First-principles data

Measurements on ScFe6Ge6 (P6/mmm) find a volume of 13.66 Å³/atom (diffraction). Within DFT (PBE), ScFe6Ge6 [P6/mmm] (spins alternating (0001) planes) is found to have a V/N of 13.8 Å³/atom.

HfZrMo<sub>2</sub>Si<sub>2</sub> [No. 26] was studied in PET-OMat-S (machine-learned potential), where its bulk modulus B<sub>0</sub> equals 177 GPa.